At the DFT-r2SCAN level, barium zinc nitride (Ba3Zn3N4) (space group C2/m, #12) shows a computed least direct gap of 0.48 eV.
According to r²SCAN+rVV10, GaOPZn (space group Pca21, #29) has a computed least direct gap of 1.53 eV.
According to DFT-HSE06, indium vanadium oxide (InVO4) (space group Pnc2, #30) has a computed least direct gap of 3.82 eV.
At the DFT-HSE06 level, Mg3NiU2Ru3SbO20 (space group Cmm2) shows a computed least direct gap of 1.12 eV.
At the r²SCAN+rVV10 level, Bi2O5S (space group P-1, #2) shows a computed least direct gap of 2.52 eV.
According to DFT-HSE06, BiInO3 (space group Pnma) has a computed least direct gap of 3.82 eV.
According to DFT-HSE06, olivine-type CoLiO4P has a computed least direct gap of 4.57 eV, a density of 3.75 g/cm³ and an energy above competing phases of 20 meV/atom. When CoLiO4P (Pnma) is measured, the optical gap is 4.6 eV (powder, main absorption edge in diffuse reflectance).
At the DFT-HSE06 level, keutschite (AgAsCu2S4) shows a computed least direct gap of 1.20 eV and a computed band gap with spin-orbit coupling of 1.20 eV.
At the DFT-HSE06 level, thallium neodymium telluride (TlNdTe2) (space group R-3m, #166) (remark: 4f levels left out) shows a computed least direct gap of 1.80 eV and a computed band gap with spin-orbit coupling of 0.82 eV.
At the r²SCANh level, cobalt aluminum oxide (CoAlO3) (space group R-3, #148) shows a computed least direct gap of 3.72 eV, a density of 5.27 g/cm³ and an energy above competing phases of 40 meV/atom.
According to r²SCAN+U, nickel protactinium oxide (Ni3Pa2O8) (space group C2/m, #12) has a computed least direct gap of 2.73 eV.
At the DFT-HSE06 level, N6O2W5 (space group P63mc, #186) shows a computed least direct gap of 0.34 eV, a density of 11.84 g/cm³ and an energy above competing phases of -17 meV/atom.
At the DFT-HSE06 level, AgBaF11Mn3Ni (space group R3c, #161) shows a computed least direct gap of 3.73 eV.
According to DFT-HSE06, MgBe3TiB3P3O18 (space group P-6c2) has a computed least direct gap of 4.27 eV, a density of 2.71 g/cm³ and an energy above competing phases of 50 meV/atom.
According to DFT-HSE06, AgNSTi (space group Pmn21, #31) has a computed least direct gap of 1.31 eV and a computed band gap with spin-orbit coupling of 1.31 eV.
According to r²SCAN+rVV10, GeSSe3 (space group Pbcm, #57) has a computed least direct gap of 1.50 eV.
At the DFT-HSE06 level, yttrium ruthenium oxide (YRuO4) (space group P21/c, #14) shows a computed least direct gap of 1.93 eV, a density of 5.92 g/cm³ and an energy above competing phases of 20 meV/atom.
At the HSEsol level, lithium mercury sulfide (Li4HgS3) (space group C2/m, #12) shows a computed least direct gap of 4.02 eV, a density of 3.48 g/cm³ and an energy above competing phases of 32 meV/atom.
According to r²SCAN+rVV10, GaN6P3 (space group P21, #4) has a computed least direct gap of 3.65 eV.
At the DFT-HSE06 level, Bi2In4Mn3Te8Zn2 (space group C2, #5) shows a computed least direct gap of 1.29 eV.
According to r²SCAN+U, strontium yttrium nickel oxide (SrY2NiO5) (space group C2/c, #15) has a computed least direct gap of 3.58 eV.
According to DFT-HSE06, the Cs-Ag-Au-Bi compound Cs3Ag2AuBi2 (space group C2/m, #12) has a computed least direct gap of 1.81 eV and a computed band gap with spin-orbit coupling of 1.37 eV.
At the r²SCAN+rVV10 level, O7STi2 (space group C2/m, #12) shows a computed least direct gap of 2.90 eV.
According to DFT-HSE06, thallium gold sulfide (TlAuS2) (space group P4/mbm, #127) has a computed least direct gap of 1.28 eV and a computed band gap with spin-orbit coupling of 0.52 eV.